Computed values

We ran PBEsol+D3 on AlGaInN3(100) surface (space group No. 4) (9.8 Å thick) and found that its valence band maximum below the vacuum level is 5.49 eV.
We ran r²SCAN on Fe6AlInC2 (space group Fm-3m) (remark: doubtful) and found that its mean atomic volume is 11.4 Å^3/atom.
When a neutral Te vacancy in In2Ga2Se3Te (space group P3m1) (under -3% of biaxial strain in the (0001) plane (on the ordered crystal's own axes), 32-atom cell) is calculated with PBE+D3(BJ), the average outward relaxation of the first-neighbor shell around the defect is -0.351 Å and the largest displacement of a host atom is 0.365 Å.
We ran PBE on R8 Si(10-10) surface (film thickness: 8.9 Å, termination: H) and found that its excess energy per unit surface area vs. the bulk and free H2 molecules is 0.100 J m⁻².
We ran MACE-MPA-0 (machine-learned potential) on rock-salt CSc (space group No. 225) and found that its Voigt–Reuss–Hill shear modulus is 51.30 GPa, its Hill-averaged Young's modulus is 137.2 GPa, its single-crystal elastic constant C11 is 264.0 GPa, its single-crystal elastic constant C12 is 79.26 GPa, its single-crystal elastic constant C44 is 33.85 GPa and its Poisson's ratio (Voigt–Reuss–Hill average) is 0.338.
We ran PBE on the (001) surface of BiF3 (space group Pnma) (7.6 Å film) and found that its average nearest-neighbor distance is 2.271 Å, its slab thickness between the outermost nuclei is 7.033 Å and its shortest interatomic distance is 2.111 Å.
When a two-dimensional crystal of rhombohedral MoS2 (5-layer stack) is calculated with PET-OMat-S+D3(BJ) (machine-learned potential), the cleavage energy Ecl is 0.51 J m⁻².
We ran PBEsol on Cr2S4Ti(001) surface (space group No. 12) (15.8 Å thick) and found that its workfunction is 4.80 eV.
We ran PBEsol on a neutral scandium vacancy in GaO3Sc (space group No. 155) (40-atom supercell) and found that its cell spin magnetic moment is 2.999 μ_B and its maximum site-projected spin moment is 0.429 μ_B.
When Cl substituting for Te (site 3 of 3) in a sheet of Sb4Se3Te3 (1 in 6) is calculated with LDA, the substitution energy is -0.42 eV.
We ran rev-vdW-DF2 on a sheet of Sb2Se3 (space group Pnma) (2 layers) and found that its calculated minimum vertical band gap is 0.844 eV. In the lab, bulk Sb2Se3 (Pnma) shows a smallest direct gap of 1.22 eV.
We ran PBEsol on cobalt-site zinc in Co2Mo2Ni (space group No. 139) (substitution level 1/10) and found that its density of states within about 0.4 eV of the Fermi energy is 1.143 states/eV per atom, its spin polarization P close to the Fermi level is -40.05 %, its cell spin magnetic moment is 10.79 μ_B and its maximum site-projected spin moment is 1.044 μ_B.
We ran PBEsol on rutile O2V(100) surface (11.3 Å thick) (remark: doubtful) and found that its spin polarization P close to the Fermi level is 80.80 %.
We ran r²SCAN on BiGaIrNi(100) surface (space group No. 31) (5.9 Å thick) and found that its density of states within about 0.2 eV of the Fermi energy is 0.613 states/eV per atom.
When rock-salt SeSn(001) surface (12.0 Å thick) is calculated with HSE06, the calculated E_gap is 1.08 eV. Measurements on bulk SeSn (orthorhombic distorted rocksalt) find a band gap of 0.9 eV.
We ran LDA on CuSe2(100) surface (space group No. 58) (7.5 Å thick) and found that its workfunction is 5.06 eV.
When I substituting for Br in LiH2OBr (space group Cmcm) (1 in 8) is calculated with r²SCAN, the calculated largest eigenvalue gap in the neighborhood of the Fermi level is 4.798 eV and the calculated energy separation between the highest filled and lowest empty states is 4.798 eV.
When the (11-20) surface of InGaAsBi (space group R3m) (4.4 Å film) is calculated with r²SCAN (remark: doubtful: it includes the strain energy of another functional's geometry), the surface formation energy is 0.37 J m⁻².
We ran LDA on rutile GeO2(100) surface (17.7 Å thick) (remark: doubtful: it includes the strain energy of another functional's geometry) and found that its surface formation energy is 1.33 J m⁻².
When β-N4Sn3(10-10) surface (7.6 Å thick) is calculated with r²SCAN (remark: doubtful: it includes the strain energy of another functional's geometry), the surface formation energy is 1.46 J m⁻².
We ran r²SCAN on BaFe2O8P2 (space group No. 2) and found that its maximum site-projected spin moment is 3.656 μ_B. When BaFe2O8P2 (R-3) is measured, the ordered moment is 5 μB (for Fe, powder neutron diffraction).
We ran rVV10 on a two-dimensional crystal of ClFeO (space group No. 59) (1-layer) (remark: not the ground state) and found that its net magnetization is 1.34 Bohr magnetons per atom.
When CHfN3Zr3 (space group No. 107) is calculated with PBEsol, the density of states within about 0.4 eV of the Fermi energy is 0.273 states/eV per atom.
We ran MACE-MPA-0 (machine-learned potential) on Ge3O8Si (space group No. 115) and found that its mean atomic volume is 20.2 Å^3/atom.